Computed values

formula & space group & system & method & remark & result & lab value \\
\hline
NbReS4 & P-6m2 & - & PBE+D3(BJ) & - & volume 18 Å³/atom & - \\
WTaCN & P3m1, No. 156 & - & r²SCAN & - & formation energy -0.5 eV/atom & - \\
tin germanide Sn5Ge7 & C2, No. 5 & +3% (010) biaxial strain & LDA & - & theoretical band gap 0.0 eV & - \\
ordered In0.75Al0.25N & Cm, No. 8 & -1.5% (001) biaxial strain & RPBE & - & hole mass (harmonic mean over directions) 0.173 m_e; energy relative to the unstrained cell 4.359 meV/atom; mean in-plane stress, positive in tension -3.167 GPa & - \\
intermetallic Au4InAg & R3, No. 146 & - & PBE+D3(BJ) & doubtful: it includes the strain energy of another functional's geometry & formation energy -0.1 eV/atom & - \\
intermetallic W3Ta5 & Cmm2, No. 35 & with the lattice vectors of W3Mo5 & PBEsol & - & density of states within about 0.2 eV of the Fermi level 0.764 states/eV per atom & - \\
SrTiO3 & Amm2 & +1% biaxial strain in the (010) plane & PBEsol & - & energy relative to the unstrained cell 2.716 meV/atom; mean in-plane stress, positive in tension 3.568 GPa & - \\
Ga6N5P & P3m1, No. 156 & - & r²SCAN & - & density of states within about 0.4 eV of the Fermi level 0.036 states/eV per atom & - \\
GaBNAs & Pmm2, No. 25 & - & PBE & - & density of states within about 0.2 eV of the Fermi level 0.357 states/eV per atom; mean Fermi velocity 5.744 10⁵ m/s & - \\
Ti3NbSi2Ge2 & Pmmm & - & TPSS & - & density of states within about 0.2 eV of the Fermi level 0.592 states/eV per atom & - \\
cesium rubidium iodide Cs2RbI3 & I4/mmm, No. 139 & - & MACE-MPA-0+D3(BJ) (machine-learned potential) & - & shear modulus (Hill average) 4.65 GPa; Young's modulus (Hill average) 12.14 GPa; elastic constant C11 16.66 GPa; elastic constant C12 12.29 GPa; elastic constant C13 2.26 GPa; elastic constant C33 26.36 GPa & - \\
potassium sodium bismuth fluoride K2NaBiF6 & P4/mmm, No. 123 & - & PBEsol & - & volume 19 Å³/atom & - \\
intermetallic W5Ta & Cmmm, No. 65 & - & PET-OMat-S (machine-learned potential) & - & lowest optical phonon at the zone centre (negative if imaginary) 64.24 cm⁻¹ & - \\
WNb & Cmmm & - & PBE & - & bulk modulus 235 GPa & - \\
L10 FePt & - & - & PBE & not the ground state & magnetic moment 0.0 μB/atom & net moment 1.7 μB/atom \\
GeSb2SeTe3 & - & sheet, +2.4% biaxial strain in its plane & RPBE & doubtful & electron affinity 5.0 eV & - \\
ordered MgS0.5Se0.25Te0.25 & P3m1, No. 156 & - & r²SCAN & doubtful: it includes the strain energy of another functional's geometry & formation energy -1.4 eV/atom & - \\
Ge-I & - & - & PBE+D3(BJ) & - & density of states within about 0.2 eV of the Fermi level 0.020 states/eV per atom; shear modulus (Hill average) 46.23 GPa; Young's modulus (Hill average) 110.5 GPa; elastic constant C11 106.3 GPa; elastic constant C12 37.68 GPa; elastic constant C44 56.43 GPa & shear modulus 54.5 GPa (isotropic aggregate from single-crystal data), Young's modulus 136 GPa (diamond, isotropic polycrystal average), C11 129.2 GPa (single crystal, 293 K, ultrasonic), C12 48 GPa (diamond), C44 67 GPa (diamond, single crystal) \\
AlBaSiH & P3m1, No. 156 & +0.5% (0001) biaxial strain & PBE & - & volume 21 Å³/atom & - \\
MnFeCo3Ni3 & R-3m & +1.5% biaxial strain in the (0001) plane, other dimensions held & MACE-MPA-0 (machine-learned potential) & - & energy relative to the unstrained cell 6.732 meV/atom; mean in-plane stress, positive in tension 6.123 GPa & - \\
In & Im-3m & +2% uniaxial strain along [111] & BLYP & - & density of states within about 0.2 eV of the Fermi level 0.530 states/eV per atom; mean Fermi velocity 12.10 10⁵ m/s; energy relative to the unstrained cell -0.940 meV/atom; uniaxial stress, positive in tension -0.145 GPa & - \\
magnesium iron oxide MgFeO2 & P4/mmm, No. 123 & - & SevenNet-l3i5 (machine-learned potential) & - & elastic constant C11 255.7 GPa; elastic constant C12 158.0 GPa; elastic constant C13 -6.94 GPa; elastic constant C33 217.8 GPa; elastic constant C44 -13.66 GPa & - \\
B2NP & P3m1, No. 156 & - & PET-OMat-S (machine-learned potential) & - & bulk modulus 209 GPa & - \\
TaCr4CN4 & P3m1 & - & MACE-MPA-0 (machine-learned potential) & - & bulk modulus 260 GPa & - \\
tungsten molybdenum nitride WMo2N3 & Cmc21, No. 36 & +1.5% (001) biaxial strain & r²SCAN & - & density of states within about 0.4 eV of the Fermi level 0.453 states/eV per atom; energy relative to the unstrained cell 8.959 meV/atom; mean in-plane stress, positive in tension 9.621 GPa & - \\
ScInSi2O7 & C2 & at 6 GPa & mBJ & - & electron effective mass 0.83 m_e & - \\
sodium chromium fluoride Na3CrF7 & Cm, No. 8 & - & PBE+U & - & lattice constant a 7.512 Å; lattice constant b 7.767 Å; lattice constant c 6.000 Å; β of the conventional cell 124.0 ° & - \\
Ag3Au5 & I4/mmm & - & PBE & - & volume 18 Å³/atom & - \\
BaTiO3 & C2221 & +0.5% uniaxial strain along [001] & WC & - & electron effective mass 0.83 m_e & unstrained BaTiO3 (phase not stated): electron mass 10 m_e (smallest effective mass, slightly oxygen-deficient) \\
ordered GaSe0.25S0.75 & Pm, No. 6 & - & PBEsol+D3(BJ) & doubtful: it includes the strain energy of another functional's geometry & formation energy -0.6 eV/atom & - \\
ordered Zn0.5Cd0.5Se0.5Te0.5 & Pmm2, No. 25 & -2% axial strain in the [010] direction & PET-OMat-S (machine-learned potential) & - & energy relative to the unstrained cell 1.929 meV/atom; uniaxial stress, positive in tension -1.052 GPa & - \\
KTiPBr2 & P-6m2 & on the lattice of KHfPBr2 & PET-MAD-S 1.6 (machine-learned potential) & - & bulk modulus 28 GPa & - \\